Simulation summary

According to HSE06+D3(BJ), Hf2SSe2Te [P3m1] (uniaxially strained by +0.75% along [11-20]) has a calculated bandgap of 0.00 eV.
According to HSE, Al2SeS [P2/m] has a ρ_calc of 2.728 g/cc, an avg. NN distance r_NN of 2.341 Å, an a-axis length of 5.775 Å, a b lattice parameter of 3.725 Å, a c-axis length of 9.341 Å and a conventional unit cell angle β of 91.54 degrees.
According to HSE, rhombohedral double perovskite Ba2BiTaO6 has a calculated bandgap of 3.61 eV. In experiments on Ba2BiTaO6 (R-3), the band gap is 3.2 eV (film, 40 nm, optical absorption).
According to r²SCAN+rVV10, In2S3 [R-3m] has a lowest optical-branch frequency at the BZ center (negative for an imaginary mode) of -79.35 cm⁻¹.
At the WC level, TiSi3C4 [P-4m2] shows an average electron effective mass of 0.37 mₑ.
At the PET-MAD-S 1.6 (machine-learned potential) level, CaHfSb2 [Cm] shows a highest Γ-point phonon frequency of the simulation cell of 192.3 cm⁻¹.
According to rev-vdW-DF2+SOC, full-Heusler MnCo2Ge (uniaxially strained by +0.8% along [111]) has a magnetic moment per atom of 1.25 μB per atom. Measurements on unstrained MnCo2Ge (Fm-3m) find a saturation moment per atom of 1.28 μB.
According to rMS-RPBEl, La6LuScO2 [Fm-3m] (-0.5% biaxial strain in the (001) plane) has a DOS within ~0.2 eV of E_F of 0.842 states/eV per atom, an E_strain of 0.541 meV per atom and a mean biaxial stress (tension positive) of -0.480 GPa.
At the OFR2 level, Pt3AuAl8 [Pm-3m] shows a heat of formation of -0.81 eV/atom.
At the GAM level, CaScLiS3 [C2/m] shows a hole effective mass (harmonic mean over directions) of 0.687 mₑ.
According to rSCAN, Mg2ZrN2 [P-3m1] has a volume per atom of 13.6 Å^3/atom.
According to r²SCAN, 9R Cu has a ρ_calc of 9.225 g/cc, an avg. NN distance r_NN of 2.521 Å, an a-axis length of 2.521 Å, a c-axis length of 18.71 Å and a minimum nearest-neighbour distance for Cu of 2.521 Å. Experimentally, Cu (cubic, Fm-3m) has a density of 8.93 g/cm³ (298 K).
At the GGA-PBEsol level, Sr4Pt [P2/m] shows a Debye temperature from elastic constants of 133.5 K.
According to EAM (force field), Zr2Co2Au [Immm] (remark: doubtful: it relaxed to a cell whose proportions differ from the given one's by over 8%; without LO-TO splitting) has a maximum zone-center phonon frequency (no LO-TO splitting) of 283 cm⁻¹.
According to r²SCAN, Sn3SiO8 [Cmmm] has a calculated bandgap of 2.11 eV.
At the PET-OMat-S (machine-learned potential) level, MoW5Ru2C2N2 [C2] shows a heat of formation of 0.03 eV/atom.